orthorhombic KHg2 (#74)
functional: PBEsol
E_form: -0.27 eV per atom
observed: formation enthalpy = -20 kcal/mol (298 K)

orthorhombic ordered Sn0.75Ge0.25O2 (#71), neutral Va_O center (site 1 of 3), supercell size: 24 atoms
functional: PBE
mean outward NN displacement Δr around the defect: -0.016 Å
largest displacement magnitude among host-lattice atoms: 0.576 Å

rhombohedral ordered Sn0.125Ge0.875 (#160), Sb_Ge center (site 6 of 7), 1 in every 28 substituted
functional: PBEsol
substitutional energy: 0.62 eV

Na3As-type Rb3As (P63/mmc), (0001) surface, 21.8 Å film
functional: WC
remark: doubtful
work function: 0.80 eV

monoclinic CdGeS2 (#6)
functional: r²SCAN
calculated Eg: 0.00 eV

tetragonal Fe2Co3Al (#123), (110) slab, 4.0-Å-thick slab
functional: PET-OMat-S (machine-learned potential)
surface energy: 2.15 J/m²

YIn3Ga3AlN8 (Pm)
functional: PET-MAD-S 1.6+D3(BJ) (machine-learned potential)
E_form: -0.67 eV per atom

TiCoNi2Si2 (Pmc21)
functional: LDA
incompressibility: 206 GPa

rock-salt scandium phosphide (#225)
functional: LDA
electronic DOS in a window of about ±0.2 eV centered on the Fermi energy: 0.131 states/eV per atom

rhombohedral GST124 (#160), atomically thin sheet, 2-layer stack
functional: rev-vdW-DF2
remark: doubtful
work function: 5.20 eV

tetragonal Mg2ZnO3 (#139), (001) slab, 12.7-Å-thick slab
functional: r²SCAN
remark: doubtful: it includes the strain energy of another functional's geometry
surface energy: 1.07 J/m²

monoclinic Mg3Al2N4 (#15)
functional: PBE+D3
remark: doubtful: it includes the strain energy of another functional's geometry
E_form: -1.06 eV per atom

2H-aluminum phosphide, (11-20) slab, 17.4-Å-thick slab
functional: LDA
E_vac − E_CBM: 4.11 eV

rhombohedral BiSbS3 (#160)
functional: PET-OMat-S+D3(BJ) (machine-learned potential)
V/N: 24.7 Å3/atom

orthorhombic PtCuO2 (#53), (110) slab, 4.9-Å-thick slab
functional: PBE
work function: 5.08 eV

3R-tungsten disulfide, atomically thin sheet, 5-layer stack
functional: LDA
cleavage energy Ecl: 0.30 J/m²

TiMoS2Se2 (P-6m2), neutral Se-on-S antisite, 24-atom cell
functional: PBE+D3(BJ)
mean outward NN displacement Δr around the defect: 0.045 Å
largest displacement magnitude among host-lattice atoms: 0.051 Å

rhombohedral ordered Sn0.2Ge0.2Si0.6 (#160), Al_Si center (site 2 of 6), 1 in every 18 substituted
functional: r²SCAN
substitutional energy: 0.20 eV

orthorhombic ordered Ta0.5Nb0.5As0.5P0.5 (#44), (100) slab, 5.0-Å-thick slab
functional: PBEsol
surface energy: 2.70 J/m²

rhombohedral Ag2Nb4O11 (#161), N_O center (site 5 of 5), 1 in every 22 substituted
functional: B3LYP
remark: doubtful
calculated maximum bandgap in the neighbourhood of the Fermi energy: 1.929 eV
observed: undoped Ag2Nb4O11 (R3c): band gap = 3.1 eV

Al4PAs3 (Cm), (010) surface, 8.0 Å film
functional: PBE
surface energy: 0.73 J/m²

In3Al4PAs6 (Cm)
functional: MACE-MPA-0 (machine-learned potential)
E_form: -0.38 eV per atom

YSc3InN5 (R3m), S substituting for N (site 5 of 5), 1 in 20
functional: r²SCAN
calculated maximum bandgap in the neighbourhood of the Fermi energy: 0.824 eV
calculated occupied-unoccupied gap: 0.000 eV

hexagonal aluminum diboride (#191), (11-20) slab, 10.5-Å-thick slab
functional: PBEsol
work function: 4.75 eV

MoPt2-type VPt2
functional: r²SCAN
remark: doubtful: it includes the strain energy of another functional's geometry
E_form: -0.60 eV per atom
observed: formation enthalpy = -111.6 kJ/mol (direct synthesis calorimetry at 1473 K)

SnS (Pnma), (010) surface, 4.0 Å film
functional: PBE
E_vac − E_CBM: 3.89 eV
observed: SnS (Pnma): electron affinity = 3.65 eV (single crystal, 300 K, XPS and IPES)

C40 niobium digermanide, (0001) slab, 6.8-Å-thick slab
functional: PBE
mean nearest-neighbour (NN) spacing: 2.689 Å
geometric slab thickness excluding atomic radii: 4.805 Å
minimum interatomic distance: 2.608 Å

MgCd3O4 (Pm-3m)
functional: r²SCAN+rVV10
calculated Eg: 0.42 eV

3C-gallium phosphide
functional: PBEsol
conduction-band effective mass: 0.31 m₀
observed: electron mass = 0.25 m_e (n-type, cyclotron mass, B along [100], pulsed-field cyclotron resonance)

monoclinic ordered SnS1.25Te0.25Se0.5 (#8), neutral Se_S center (site 3 of 4), supercell size: 24 atoms
functional: LDA
electronic DOS in a window of about ±0.4 eV centered on the Fermi energy: 0.195 states/eV per atom

tetragonal cadmium chloride (#115), atomically thin sheet, 4-layer stack
functional: r²SCAN+D3(BJ)
calculated smallest valence-to-conduction band gap at the same k-point: 3.647 eV
observed: bulk CdCl2 (R-3m): band gap = 6.4 eV (single crystal, near-normal-incidence reflectance)

orthorhombic In2AlAs2Sb (#44)
functional: SevenNet-l3i5+D3(BJ) (machine-learned potential)
V/N: 28.7 Å3/atom